DFT results

Co3NiSi8 [Pmmm] (+1.5% uniaxial strain along [100]) was studied in GGA-PBE, where its density of states within about 0.4 eV of the Fermi level equals 0.279 states/eV per atom, its energy relative to the unstrained cell equals 1.667 meV/atom and its uniaxial stress, positive in tension equals 2.862 GPa.
AlYLa2O6 [P3m1, trigonal] (in the La2YScO6 lattice) was studied in GGA-PBE, where its mean distance to the nearest neighbour equals 2.240 Å and its mean distance from the Al site to its 4 nearest neighbours equals 2.096 Å.
Within SevenNet-0 (machine-learned potential), aluminum niobate (AlNbO4) [P-4m2, tetragonal] is found to have a lowest optical phonon at the zone centre (negative if imaginary) of -92.16 cm⁻¹.
Within r²SCAN, Bi2Cu2SbNCl2 [R3m, rhombohedral] (at a pressure of 1.5 GPa) is found to have a density of states within about 0.2 eV of the Fermi level of 0.475 states/eV per atom.
MoSiC2 [P3m1, trigonal] was studied in r²SCAN, where its volume equals 11.6 Å³/atom.
Pt3Co5Ni2 [P3m1, trigonal] was studied in GGA-PBE, where its calculated band gap equals 0.00 eV.
Within CHGNet 0.3.0 (machine-learned potential), NaY2Zn8In [Pmm2] (-0.8% uniaxial strain along [001]) is found to have an energy relative to the unstrained cell of 0.114 meV/atom and a uniaxial stress, positive in tension of -0.239 GPa.
Within GFN1-xTB (tight binding), Ti3CN2 [P-3m1, trigonal] ((11-20)-plane biaxial strain: +1%) is found to have an energy relative to the unstrained cell of 2.781 meV/atom and a mean in-plane stress, positive in tension of 4.214 GPa.
CaCl2-type calcium bromide (+2.4% (100) biaxial strain, out-of-plane dimension fixed) was studied in B3LYP, where its calculated smallest direct gap equals 6.212 eV.
zinc silicon nitride (ZnSiN2) [P3m1, trigonal] (+1.5% (0001) biaxial strain, out-of-plane dimension fixed) was studied in PET-OMat-S (machine-learned potential), where its lowest optical phonon at the zone centre (negative if imaginary) equals 181.0 cm⁻¹.
Experimentally, TiN (phase not stated) has a band gap of 0 eV (metallic, no gap). titanium nitride (TiN) [P6_3/mmc, hexagonal] was studied in BLYP, where its calculated band gap equals 0.00 eV.
Experiment gives unstrained SnO2 (P42/mnm) a volume of 11.92 Å³/atom (diffraction). rutile tin dioxide [P4_2/mnm, tetragonal] ((110)-plane biaxial strain: +2%) was studied in AM05, where its volume equals 12.6 Å³/atom.
Within GGA-PBEsol, ordered Zr0.25Ti0.75Si [Pm, monoclinic] ((001)-plane biaxial strain: +2.4%) is found to have a density of states within about 0.2 eV of the Fermi level of 0.316 states/eV per atom, an energy relative to the unstrained cell of 14.74 meV/atom and a mean in-plane stress, positive in tension of 6.429 GPa.
Within LAK, InBN2 [P3m1, trigonal] is found to have a calculated smallest direct gap of 0.346 eV.
VSnS4 [Cmmm] (at 3 GPa) was studied in SevenNet-0 (machine-learned potential), where its volume equals 20.3 Å³/atom.
Measurements on InAg3 (alloy, P63/mmc) find a Young's modulus of 82.3 GPa (303 K, nanoindentation). Within DFT-LDA, L12 InAg3 [Pm-3m, cubic] is found to have a mean Fermi velocity of 12.48 10⁵ m/s, a shear modulus (Hill average) of 29.69 GPa, a Young's modulus (Hill average) of 82.30 GPa, an elastic constant C11 of 138.4 GPa, an elastic constant C12 of 111.4 GPa and an elastic constant C44 of 49.89 GPa.